| Compound | Space group | Case | Method | Remark | Result | lab value |
|---|---|---|---|---|---|---|
| CdK$_2$GeTeSeS$_2$ | Cm, monoclinic | - | r2SCANh | - | E$_f$ -0.9 eV per atom | - |
| molybdenum dioxydichloride (MoO$_2$Cl$_2$) | Cmc2$_1$, orthorhombic | - | DFT (r2SCAN) | - | calculated band gap 2.7 eV | - |
| hafnium pyrophosphate (HfP$_2$O$_7$) | P$\bar{1}$, triclinic | - | DFT (r2SCAN) | - | magnetic moment 0.0 μB/atom | - |
| Sn$_2$Cu$_2$Li$_3$Na | P3m1, trigonal | - | DFT (r2SCAN) | - | E$_f$ -0.2 eV per atom | - |
| Mn$_5$CuLiTe$_8$ | P$\bar{4}$2m, tetragonal | - | DFT (r2SCAN) | - | maximum magnetic moment on an individual atom 4.21 μ_B; saturation magnetisation μ_0M_s 0.54 T; abs(P(E$_F$)) 100 %; lowest energy among non-FM spin configurations, referenced to FM 28 meV per magnetic atom | - |
| ZrLa$_2$S$_5$ | Pnma, orthorhombic | - | r2SCAN+rVV10 | - | volume 22 Å³ per atom | volume = 21.71 Å³/atom (100 K, diffraction) |
| sodium hexafluorohafnate (Na$_2$HfF$_6$) | P$\bar{6}$2m, hexagonal | - | r2SCAN, harmonic | - | min ω$_{opt}$(Γ) (r2SCAN, < 0 if imaginary) 64 1/cm; ω$_{max}$(Γ) (r2SCAN, no LO-TO splitting) 519 1/cm; min. cell-doubling phonon freq. (r2SCAN, imaginary as negative) 52 1/cm; frequency of the most unstable phonon mode from r2SCAN (negative, or 0 if all modes are stable) 0 1/cm; highest lattice vibrational frequency from the r2SCAN meta-GGA 522 1/cm; phonon DOS centroid (r2SCAN) 274 1/cm | - |
| NbSnGaO$_6$ | P$\bar{4}$2$_1$m, tetragonal | - | hybrid DFT (HSE06) | - | magnetic moment 0.0 μB/atom | - |
| indium monosulfide (InS) | Pnnm, orthorhombic | temperature: 300, bands: hse06, carriers: electrons, doping: 19 | perturbation theory (r2SCAN) | - | ion-clamped dielectric constant passed to AMSET 7.8 | - |
| IrLaCa$_3$ | Cmcm, orthorhombic | - | r2SCAN, for the best-conducting or the mean polarisation | above a zero of ε1 at 4.21 eV that is too damped to count | first plasmon energy E$_p$ (best-conducting or mean polarisation) 9.78 eV | - |
| MgGeTeO$_6$ | P312, trigonal | - | DFT (r2SCAN) | - | calculated density 5.99 g/cc; E$_{compound}$ − E$_{competing}$ phases 121 meV per atom; cohesive energy 4.44 eV per atom | - |
| Mg3Zr9C2N10 | Cmmm | - | DFT (r2SCAN) | - | E$_f$ -1.7 eV per atom | - |
| Sc$_4$CaB$_4$ON$_2$ | P3m1, trigonal | - | DFT (r2SCAN) | - | calculated density 3.84 g/cc; E$_{compound}$ − E$_{competing}$ phases 53 meV per atom; cohesive energy 6.28 eV per atom | - |
| Zr$_4$Mg$_3$LiN$_8$ | P$\bar{4}$m2, tetragonal | - | DFT (r2SCAN) | - | volume 11 Å³ per atom | - |
| Ge$_3$P$_4$ | Pnma, orthorhombic | - | hybrid DFT (HSE06) | - | volume 27 Å³ per atom | - |
| Ti$_2$CoCaO$_6$ | R3, rhombohedral | - | r2SCAN+U, with HSE06's ε∞ | - | highest optical phonon frequency for q → 0 including the nonanalytic term 810 1/cm; largest principal refractive index 2.27 | - |
| SnGeO$_3$(0001) slab | R$\bar{3}$, rhombohedral | - | DFT (r2SCAN) | - | surface energy per unit area 0.0 J/m^2 | - |
| Zr$_3$La$_2$O$_9$ | P$\bar{1}$, triclinic | - | DFT (r2SCAN) | - | high-frequency dielectric constant 4.66; lowest zone-centre optical mode frequency 85 1/cm; highest optical phonon frequency for q → 0 including the nonanalytic term 742 1/cm; average frequency of the IR-active modes 199 1/cm | - |
| Sn2P2S6 | R-3 | (0001) surface | r2SCAN+rVV10 | - | ionization potential 5.9 eV | - |
| Cu$_6$Na$_4$O$_5$ | P31c, trigonal | temperature: 300 | Boltzmann equation in PET-MAD, on a structure that the potential relaxed and DFT didn't | - | relative weight of the Wigner coherence term in κ$_{lat}$ at 300 K (BTE with an ML interatomic potential) 36.43 %; four-phonon scattering fraction for heat-carrying phonons at 300 K (BTE, MLIP) 12.6 %; κ-weighted median phonon MFP (MLIP, BTE, 300 K) 8.2 nm; MLIP lattice thermal conductivity in the a direction at 300 K from the phonon BTE 0.92 W/m·K; b-axis lattice thermal conductivity at 300 K (machine-learned interatomic potential, phonon BTE) 0.92 W/m·K; c-axis κ$_{lat}$ at 300 K from Boltzmann transport with a machine-learned force field 0.92 W/m·K | - |
| GdFeCoNi3 | Amm2 | (120) surface | DFT (r2SCAN) | - | electron work function 3.9 eV | - |
| Sc$_2$AsTe | R$\bar{3}$m, rhombohedral | spin-orbit: if heavy | the Boltzmann equation for a metal (r2SCAN, scaled by Ziman's formula, with PBEsol's spin-orbit correction) | - | Ziman resistivity ρ$_e$-ph at T = 77 K (r²SCAN plus SOC correction, if any) 3.62 μΩ cm | - |
| IrRhO$_4$(010) slab | Cmmm, orthorhombic | - | DFT (r2SCAN) | - | surface energy per unit area 1.4 J/m^2 | - |
| W4B3 | C2/m | - | DFT (r2SCAN) | - | magnetic moment 0.0 μB/atom | - |